Task: estimate the HSE03 result for ScGa2AlO6 (space group R-3) (ordered, space group R-3, 100% unlike pairs).
Answer: calculated E_g 5.09 eV

Task: estimate the GW (G0W0@LDA) result for HgPbSSe (space group P3m1).
Answer: calculated E_g 0.58 eV

In experiments on AlAs (cubic, F-43m), the band gap is 2.16 eV (indirect).
Task: estimate the HSE03 result for WZ aluminum arsenide.
Answer: calculated E_g 2.23 eV

Q: What does GGA-PBE give for Zr2NTe (space group Pmm2) (ε_biax = +3% in the (100) plane, all other strains zero)?
A: The calculated E_g is 0.00 eV.

Experiment gives unstrained SnO2 (P42/mnm) a band gap of 3.59 eV.
Q: What does revPBE+D3(BJ) give for anatase-type tin dioxide (under biaxial strain of +1.2% in the (001) plane)?
A: The calculated E_g is 1.46 eV.

Task: estimate the PBEsol0 result for Pb2SnO4 (lead-tin yellow type I) (space group P4_2/mbc) (under biaxial strain of -2.4% in the (100) plane).
Answer: calculated E_g 3.88 eV

As measured, GeS0.25Se0.75 (alloy, Pnma) has a band gap of 1.27 eV (nanostructure, diffuse reflectance).
Task: estimate the PBE0@PBE result for Ge4Se3S (space group P-1).
Answer: calculated E_g 1.93 eV

Task: estimate the revPBE result for Sn2HgSeTe2 (space group P-3m1) (-0.5% biaxial strain in the (0001) plane).
Answer: calculated E_g 0.00 eV